DFT results

compound; symmetry; theory; remark; result; experimental value
BaHgMnBr4; P21/m; HSE; -; maximum magnitude of the atomic-sphere moment μ(Mn) 4.39 μB; -
Mn2Fe3V(PO4)6; R3; HSE; -; "maximum magnitude of the atomic-sphere moment μ(Mn) 4.35 μB; maximum magnitude of the atomic-sphere moment μ(Fe) 4.06 μB"; -
Ca2BiMnO6; P21/m; HSE; -; maximum magnitude of the atomic-sphere moment μ(Mn) 3.37 μB; -
struvite-type NH₄NiPO₄·6H₂O; -; HSE; -; maximum magnitude of the atomic-sphere moment μ(Ni) 1.75 μB; -
aluminum chromium iridium oxide AlCrIrO₆; #102; HSE; -; "maximum magnitude of the atomic-sphere moment μ(Cr) 2.19 μB; maximum magnitude of the atomic-sphere moment μ(Ir) 0.35 μB; maximum magnitude of the atomic-sphere moment μ(O) 0.18 μB"; -
Eu₂FeB₂O₆; #12; HSE; -; "maximum magnitude of the atomic-sphere moment μ(Eu) 6.81 μB; maximum magnitude of the atomic-sphere moment μ(Fe) 3.49 μB"; -
copper magnesium oxide Cu₂Mg₁₁O₁₃; #12; HSE; -; maximum magnitude of the atomic-sphere moment μ(Cu) 0.73 μB; -
Cs2Mn2Cl7; Cmmm; HSE; -; maximum magnitude of the atomic-sphere moment μ(Mn) 4.07 μB; -
maricite NiNaPO₄; -; HSE; -; maximum magnitude of the atomic-sphere moment μ(Ni) 1.73 μB; -
calcium manganese oxide Ca₃Mn₂O₇; #63; HSE; -; maximum magnitude of the atomic-sphere moment μ(Mn) 2.54 μB; -
lithium lead manganese oxide Li₄PbMnO₆; #5; HSE; -; maximum magnitude of the atomic-sphere moment μ(Mn) 2.68 μB; -
rubidium iridium niobium oxide Rb₂IrNb₃O₁₂; #166; HSE; -; "maximum magnitude of the atomic-sphere moment μ(Ir) 0.84 μB; maximum magnitude of the atomic-sphere moment μ(O) 0.12 μB"; -
nickel sulfide Ni₃S₂; #63; HSE; -; maximum magnitude of the atomic-sphere moment μ(Ni) 1.12 μB; -
dysprosium rhenium oxide Dy₃ReO₇; #20; HSE; 4f moments left out; maximum magnitude of the atomic-sphere moment μ(Re) 0.88 μB; -
RuK₂OF₄; #55; HSE; -; maximum magnitude of the atomic-sphere moment μ(Ru) 0.86 μB; -
cesium manganese indium chloride Cs₂MnInCl₆; #166; HSE; -; maximum magnitude of the atomic-sphere moment μ(Mn) 4.38 μB; -
Fr2RbMoF6; Fm-3m; HSE; -; maximum magnitude of the atomic-sphere moment μ(Mo) 1.74 μB; -
Ti₂BrCl₃; #31; HSE; -; maximum magnitude of the atomic-sphere moment μ(Ti) 1.54 μB; -
Ruddlesden–Popper Ir₂Sr₃O₇; #139; HSE; -; "maximum magnitude of the atomic-sphere moment μ(Ir) 0.48 μB; maximum magnitude of the atomic-sphere moment μ(O) 0.16 μB"; Ir2Sr3O7 (bilayer Ruddlesden-Popper, Ccce): ordered moment = 0.35 μB (single crystal, for Ir, single-crystal neutron diffraction)
francium lithium chromium fluoride Fr₂LiCrF₆; #164; HSE; -; maximum magnitude of the atomic-sphere moment μ(Cr) 2.42 μB; -
NpO₆S; #14; HSE; -; maximum magnitude of the atomic-sphere moment μ(Np) 0.78 μB; -
cobalt aluminum silicide Co₃Al₂Si₃; #2; HSE; -; maximum magnitude of the atomic-sphere moment μ(Co) 0.74 μB; -
MnSO₄F; #2; HSE; -; maximum magnitude of the atomic-sphere moment μ(Mn) 3.39 μB; -
CoSbF₅; #15; HSE; -; maximum magnitude of the atomic-sphere moment μ(Co) 2.62 μB; -
barium rhodium fluoride BaRhF₆; #166; HSE; -; maximum magnitude of the atomic-sphere moment μ(Rh) 0.62 μB; -
Er2Mn2O7; Fd-3m; HSE; 4f moments left out; maximum magnitude of the atomic-sphere moment μ(Mn) 2.71 μB; -
calcium vanadium oxide CaV₂O₄; #70; HSE; -; maximum magnitude of the atomic-sphere moment μ(V) 1.56 μB; CaV2O4 (antiferromagnetic low-temperature phase, P21/c): ordered moment = 1.06 μB (for V, neutron powder diffraction)
Tutton salt K₂Co(SO₄)₂·6H₂O; -; HSE; -; maximum magnitude of the atomic-sphere moment μ(Co) 2.64 μB; -
calcium manganese vanadium oxide Ca₃Mn₂V₃O₁₂; #230; HSE; -; "maximum magnitude of the atomic-sphere moment μ(Mn) 4.14 μB; maximum magnitude of the atomic-sphere moment μ(V) 0.41 μB"; -
K3NpO4(O2)2; P21/c; HSE; -; maximum magnitude of the atomic-sphere moment μ(O) 0.34 μB; -
thallium manganese titanium chloride TlMnTiCl₆; #9; HSE; -; "maximum magnitude of the atomic-sphere moment μ(Mn) 4.49 μB; maximum magnitude of the atomic-sphere moment μ(Ti) 0.84 μB"; -
Mo₂Br₈Cl; #12; HSE; -; maximum magnitude of the atomic-sphere moment μ(Mo) 1.22 μB; -